First-principles data

crystal  symmetry  system  functional  remark  result  experimental value
tetragonal ScMn₂Al₄  I4/mmm  using the ScMn₂Ga₄ cell parameters  MACE-MPA-0 (machine-learned potential)  -  G_VRH 59.07 GPa; E_Hill 141.8 GPa; elastic tensor component C11 172.2 GPa; elastic tensor component C12 89.79 GPa; elastic tensor component C13 13.14 GPa; elastic tensor component C33 152.0 GPa  -
trigonal Ru₃CuAl₂  P3m1  -  MACE-MPA-0 (machine-learned potential)  -  G_VRH 83.32 GPa; E_Hill 217.1 GPa; elastic tensor component C11 316.4 GPa; elastic tensor component C12 123.1 GPa; elastic tensor component C13 109.5 GPa; elastic tensor component C33 336.4 GPa  -
tetragonal Mn₃PtPd₂  P4/mmm  -  PET-OMat-S (machine-learned potential)  not the ground state  G_VRH 45.65 GPa; E_Hill 121.6 GPa; elastic tensor component C11 168.8 GPa; elastic tensor component C12 69.42 GPa; elastic tensor component C13 117.1 GPa; elastic tensor component C33 151.1 GPa  -
rhombohedral LaNiCu₂  R3m  -  PET-OMat-S (machine-learned potential)  -  G_VRH 25.61 GPa; E_Hill 69.27 GPa; elastic tensor component C11 137.7 GPa; elastic tensor component C12 65.33 GPa; elastic tensor component C13 51.17 GPa; elastic tensor component C33 104.8 GPa  -
trigonal NaSrSbCl₆  P312  using the NaCaSbCl₆ cell parameters  MACE-MPA-0+D3(BJ) (machine-learned potential)  -  G_VRH 9.37 GPa; E_Hill 25.17 GPa; elastic tensor component C11 40.02 GPa; elastic tensor component C12 24.97 GPa; elastic tensor component C13 20.10 GPa; elastic tensor component C33 33.17 GPa  -
tetragonal NbTi₆Mo  P4/mmm  -  SevenNet-l3i5 (machine-learned potential)  -  G_VRH 12.52 GPa; E_Hill 36.46 GPa; elastic tensor component C11 158.2 GPa; elastic tensor component C12 136.4 GPa; elastic tensor component C13 121.0 GPa; elastic tensor component C33 163.5 GPa  -
triclinic C₂₆H₁₂Se₈  P-1  -  PET-MAD-S 1.6+D3(BJ) (machine-learned potential)  -  G_VRH 3.87 GPa; E_Hill 10.29 GPa; νH 0.330  -
rhombohedral RuCo₃Ag  R3m  -  PET-OMat-S (machine-learned potential)  -  G_VRH 73.86 GPa; E_Hill 194.1 GPa; elastic tensor component C11 328.4 GPa; elastic tensor component C12 136.3 GPa; elastic tensor component C13 91.66 GPa; elastic tensor component C33 281.0 GPa  -
hexagonal Ti₃Ni₃Si₂Ge  P-6  -  MACE-MPA-0 (machine-learned potential)  -  G_VRH 78.97 GPa; E_Hill 204.6 GPa; elastic tensor component C11 238.5 GPa; elastic tensor component C12 105.1 GPa; elastic tensor component C13 142.2 GPa; elastic tensor component C33 257.2 GPa  -
monoclinic Ni₂Pd₅  C2/m  -  MACE-MPA-0 (machine-learned potential)  -  G_VRH 55.41 GPa; E_Hill 149.2 GPa; νH 0.346; longitudinal sound velocity vl (polycrystalline) 4.673 km s⁻¹; isotropic aggregate VS 2.265 km s⁻¹; Debye temperature (elastic) 312.5 K  -
monoclinic AsFI₂  Cm  -  rev-vdW-DF2  -  G_VRH 6.93 GPa; E_Hill 17.30 GPa; νH 0.248  -
trigonal CsLuZnF₆  P312  -  DFT-PBEsol  -  G_VRH 12.14 GPa; E_Hill 32.32 GPa; elastic tensor component C11 63.61 GPa; elastic tensor component C12 36.84 GPa; elastic tensor component C13 19.04 GPa  -
trigonal PtCoCu₂Al₆  P3m1  -  MACE-MPA-0 (machine-learned potential)  -  G_VRH 70.52 GPa; E_Hill 180.2 GPa; elastic tensor component C11 213.8 GPa; elastic tensor component C12 85.36 GPa; elastic tensor component C13 85.00 GPa; elastic tensor component C33 285.5 GPa  -
Mn5B3  I4/mcm  -  MACE-MPA-0 (machine-learned potential)  -  G_VRH 171.8 GPa; E_Hill 418.1 GPa; elastic tensor component C11 473.3 GPa; elastic tensor component C12 95.33 GPa; elastic tensor component C13 163.6 GPa; elastic tensor component C33 420.5 GPa  -
D1a WNi₄  -  -  MACE-MPA-0 (machine-learned potential)  -  G_VRH 96.87 GPa; E_Hill 254.6 GPa; elastic tensor component C11 325.9 GPa; elastic tensor component C12 166.9 GPa; elastic tensor component C13 191.2 GPa; elastic tensor component C33 303.2 GPa  WNi4 (alloy, Fm-3m): Young's modulus 253 GPa (film, nanoindentation)
BaIrGa2  P63/mmc  -  SevenNet-0 (machine-learned potential)  -  G_VRH 11.82 GPa; E_Hill 33.29 GPa; E − E(Cmcm) 24.56 meV per atom; νH 0.408; longitudinal sound velocity vl (polycrystalline) 3.051 km s⁻¹; isotropic aggregate VS 1.204 km s⁻¹  -
tetragonal MgHg₂Be₂Te₅  I-4m2  -  PET-OMat-S (machine-learned potential)  -  G_VRH 17.76 GPa; E_Hill 46.59 GPa; elastic tensor component C11 66.64 GPa; elastic tensor component C12 20.25 GPa; elastic tensor component C13 34.60 GPa; elastic tensor component C33 60.18 GPa  -
tetragonal CoNi₂Hg  P4/mmm  using the CoNi₂Zn cell parameters  PET-OMat-S (machine-learned potential)  -  G_VRH 98.92 GPa; E_Hill 268.3 GPa; elastic tensor component C11 534.9 GPa; elastic tensor component C12 205.6 GPa; elastic tensor component C13 261.4 GPa; elastic tensor component C33 333.4 GPa  -
triclinic C₂₄H₁₅NF₆O₈S₈  P-1  -  rVV10  -  G_VRH 10.90 GPa; E_Hill 29.04 GPa; νH 0.332  -
rhombohedral Sc₄C₃P  R-3m  -  PET-OMat-S (machine-learned potential)  -  G_VRH 59.35 GPa; E_Hill 153.6 GPa; elastic tensor component C11 198.3 GPa; elastic tensor component C12 83.29 GPa; elastic tensor component C13 92.56 GPa; elastic tensor component C33 184.1 GPa  -
monoclinic YLuMg₂P₂O₂  P2/m  -  MACE-MPA-0+D3(BJ) (machine-learned potential)  -  G_VRH 59.47 GPa; E_Hill 150.2 GPa; νH 0.263; longitudinal sound velocity vl (polycrystalline) 6.061 km s⁻¹; isotropic aggregate VS 3.436 km s⁻¹; Debye temperature (elastic) 444.6 K  -
Ti6Ga2Se  Fm-3m  -  DFT-r2SCAN  -  G_VRH 42.34 GPa; E_Hill 112.6 GPa; elastic tensor component C11 159.9 GPa; elastic tensor component C12 85.53 GPa; elastic tensor component C44 46.15 GPa  -
cubic Ba₂OsCoO₆  Fm-3m  -  MACE-MPA-0 (machine-learned potential)  not the ground state  G_VRH 44.10 GPa; E_Hill 116.1 GPa; elastic tensor component C11 139.2 GPa; elastic tensor component C12 88.14 GPa; elastic tensor component C44 63.55 GPa; νH 0.316  -
monoclinic BaPd₂O₄  P2₁/m  -  MACE-MPA-0 (machine-learned potential)  -  G_VRH 23.48 GPa; E_Hill 63.17 GPa; νH 0.345; longitudinal sound velocity vl (polycrystalline) 3.879 km s⁻¹; isotropic aggregate VS 1.887 km s⁻¹; Debye temperature (elastic) 256.5 K  -
SrAl2ZrO6  P4/mmm  -  rigid-ion Morse (force field)  -  G_VRH 86.72 GPa; E_Hill 228.2 GPa; elastic tensor component C11 263.5 GPa; elastic tensor component C12 212.3 GPa; elastic tensor component C13 142.0 GPa; elastic tensor component C33 336.2 GPa  -
tetragonal Ti₃Ru₂Pt  P4/mmm  -  MACE-MPA-0 (machine-learned potential)  -  G_VRH 43.89 GPa; E_Hill 122.2 GPa; elastic tensor component C11 239.9 GPa; elastic tensor component C12 158.3 GPa; elastic tensor component C13 177.7 GPa; elastic tensor component C33 205.0 GPa  -
tetragonal ErMoO₄  I4₁/amd  -  MACE-MPA-0 (machine-learned potential)  -  G_VRH 27.33 GPa; E_Hill 76.31 GPa; elastic tensor component C11 138.6 GPa; elastic tensor component C12 104.0 GPa; elastic tensor component C13 92.71 GPa; elastic tensor component C33 293.3 GPa  -
monoclinic SrCaN₄  C2  -  PET-OMAD-S (machine-learned potential)  -  G_VRH 29.77 GPa; E_Hill 77.80 GPa; νH 0.307; longitudinal sound velocity vl (polycrystalline) 5.358 km s⁻¹; isotropic aggregate VS 2.829 km s⁻¹; Debye temperature (elastic) 393.8 K  -
tetragonal TiNi₄Ga₃  I4/mmm  -  MACE-MPA-0 (machine-learned potential)  -  G_VRH 37.15 GPa; E_Hill 103.3 GPa; elastic tensor component C11 249.5 GPa; elastic tensor component C12 74.92 GPa; elastic tensor component C13 153.2 GPa; elastic tensor component C33 161.4 GPa  -
tetragonal Co₄Ni₅  I4/mmm  -  EAM (force field)  -  G_VRH 75.25 GPa; E_Hill 198.1 GPa; elastic tensor component C11 307.6 GPa; elastic tensor component C12 78.82 GPa; elastic tensor component C13 152.9 GPa; elastic tensor component C33 233.0 GPa  -
CuGe2P3  Imm2  -  PET-OMAD-S (machine-learned potential)  -  G_VRH 40.62 GPa; E_Hill 105.5 GPa; νH 0.298; longitudinal sound velocity vl (polycrystalline) 5.666 km s⁻¹; isotropic aggregate VS 3.037 km s⁻¹; Debye temperature (elastic) 378.7 K  CuGe2P3 (sphalerite, F-43m): Debye temperature 710 K (calorimetric, high-temperature limit, approximate, from heat capacity at 180-550 K, heat flow calorimetry)
monoclinic Al₅HfN₆  C2/m  -  PET-OMat-S (machine-learned potential)  -  G_VRH 159.6 GPa; E_Hill 386.4 GPa; νH 0.210; longitudinal sound velocity vl (polycrystalline) 8.515 km s⁻¹; isotropic aggregate VS 5.158 km s⁻¹; Debye temperature (elastic) 811.0 K  -